Task: estimate the vdW-DF-cx result for Ruddlesden-Popper Sr2TiO4 [I4/mmm] (+2% uniaxial strain along [100], other dimensions held).
Answer: calculated energy band gap 1.93 eV
As measured, unstrained Sr2TiO4 (I4/mmm) has a band gap of 3.25 eV (powder, photoelectrochemical photocurrent spectrum).

Task: estimate the HSE06 result for ordered Zr0.5Ti0.5O2 [P21/m, #11].
Answer: calculated energy band gap 4.50 eV
Experiment gives Zr0.5Ti0.5O2 (alloy, Pbcn) a band gap of 3.65 eV (diffuse reflectance at room temperature).

Q: What does PBEsol0 give for orthorhombic perovskite potassium niobium oxide (relaxed from orthorhombic Amm2)?
A: The calculated energy band gap is 4.18 eV.

Task: estimate the SCAN result for tellurium [Cmmm, #65].
Answer: calculated energy band gap 0.00 eV
When Te (hexagonal, P3121) is measured, the band gap is 0.32 eV (electrical conductivity).

Q: What does rVV10 give for AlBN2 [Pmm2, #25]?
A: The calculated energy band gap is 2.61 eV.

Q: What does HSE03 give for cubic perovskite barium titanium oxide (+3% biaxial strain parallel to (001), zero out-of-plane strain)?
A: The calculated energy band gap is 2.60 eV.
In the lab, unstrained BaTiO3 (Pm-3m) shows a band gap of 3.41 eV (thermal gap from high-temperature equilibrium conductivity (above 600 C), conductivity minimum vs PO2).

Q: What does optB88-vdW give for Sn2Sr2O5Te [I422, #97] (at 2 gigapascals)?
A: The calculated energy band gap is 0.00 eV.

Q: What does PBE give for cadmium tin phosphide [R3m, #160] (+1.5% uniaxial deformation along [0001], cell otherwise fixed)?
A: The calculated energy band gap is 0.00 eV.
Experimentally, unstrained CdSnP2 (chalcopyrite, I-42d) has a band gap of 1.17 eV.

Task: estimate the PBEsol+D3(BJ) result for fcc tin.
Answer: calculated energy band gap 0.00 eV
As measured, Sn (α, Fd-3m) has a band gap of 0.0 eV (300 K).

Task: estimate the PBE result for Cd4AuRh [I422, #97].
Answer: calculated energy band gap 0.00 eV

Q: What does rev-vdW-DF2 give for PtSO [R3m, #160] (constrained to the NiSO lattice)?
A: The calculated energy band gap is 0.72 eV.

Q: What does HSE06 give for CoIrSi2 [P21, #4] ((001) plane strained biaxially by +3.6%) (remark: doubtful: the step to a band edge, which was taken from another method's bands, may not hold here)?
A: The calculated energy band gap is 0.33 eV.

Task: estimate the HSE06@PBE result for ordered Cd0.75Hg0.25S [P3m1, #156].
Answer: calculated energy band gap 1.46 eV

Task: estimate the LDA result for Ni2AgSn [Fm-3m] (+3.6% biaxial strain in the (110) plane).
Answer: calculated energy band gap 0.00 eV

Task: estimate the PBEsol result for TaBiBa2O6 [R-3, #148].
Answer: calculated energy band gap 2.49 eV
Experimentally, TaBiBa2O6 (R-3) has a band gap of 3.2 eV (film, 40 nm, optical absorption).

Q: What does revTPSS give for AuHf2 [I4/mmm, #139]?
A: The calculated energy band gap is 0.00 eV.

Q: What does PBE give for Nb6PtPd [P4/mmm] (-0.5% biaxial strain in the (110) plane)?
A: The calculated energy band gap is 0.00 eV.

Q: What does LDA give for Sn3HfS3Se5 [Pm, #6]?
A: The calculated energy band gap is 0.00 eV.

Task: estimate the HSE06 result for Na2FeO4 [Cmcm] (spins alternating (001) planes).
Answer: calculated energy band gap 3.05 eV

Q: What does r2SCAN+D3(BJ) give for SnCdO2 [P4mm, #99] (at 1 gigapascals)?
A: The calculated energy band gap is 0.54 eV.

Q: What does r2SCAN give for V3MoSe8 [C2/m, #12]?
A: The calculated energy band gap is 0.00 eV.

Q: What does PBE give for GeMoS4 [Imma, #74] (constrained to the SnMoS4 lattice)?
A: The calculated energy band gap is 0.00 eV.

Task: estimate the PBEsol result for Ge3SeTe2 [C2/m, #12] (at 2 gigapascals) (remark: doubtful: the gap is so narrow that the bands may be crossed or inverted).
Answer: calculated energy band gap 0.06 eV

Q: What does AM05 give for ordered Cd0.25Hg0.25Zn0.5S [P3m1, #156]?
A: The calculated energy band gap is 0.79 eV.